Calculated properties

formula & symmetry & case & experiment & theory & bulk modulus [GPa] \\
\hline
tetragonal CoPt6Ni & P4/mmm, no. 123 & - & - & PBEsol & 271 \\
trigonal AgCu8 & P-31m, no. 162 & - & - & PET-OMat-S (machine-learned potential) & 133 \\
tetragonal BaCuZnGe2 & I-4m2, no. 119 & - & - & HSE06 & 63 \\
tetragonal CaMoO4 & I41/a, no. 88 & at 16 GPa & CaMoO4 (I41/a) at ambient pressure: bulk modulus = 83 GPa & PET-MAD-S 1.6 (machine-learned potential) & 153 \\
Cu2Ga2Sn & P-3m1 & - & - & r²SCAN & 80 \\
tetragonal TiCu2Al & P4/mmm, no. 123 & - & - & HSE06 & 125 \\
Fe2CoNi & P-6m2 & - & - & MACE-MPA-0 (machine-learned potential) & 144 \\
tetragonal CuInSiTe4 & I-4, no. 82 & - & - & PBEsol+D3(BJ) & 39 \\
CsCl-type VRu & - & - & - & PET-OMat-S (machine-learned potential) & 227 \\
cubic MnSi & Pm-3m, no. 221 & - & MnSi (P213): bulk modulus = 167 GPa (X-ray diffraction in a diamond anvil cell) & PET-OMat-S (machine-learned potential) & 189 \\
orthorhombic LaCuZn2Si & Imm2, no. 44 & - & - & PET-OMAD-S (machine-learned potential) & 88 \\
orthorhombic SnFI & Pnma, no. 62 & - & - & rVV10 & 28 \\
tetragonal FePt6Zn & P4/mmm, no. 123 & - & - & MACE-MPA-0 (machine-learned potential) & 224 \\
orthorhombic NbNi5Pd3 & Imm2, no. 44 & - & - & MACE-MPA-0 (machine-learned potential) & 191 \\
tetragonal FeIr4Cd3 & P4/mmm, no. 123 & - & - & PBEsol & 205 \\
tetragonal WV2CN2 & I4/mmm, no. 139 & - & - & PBEsol & 355 \\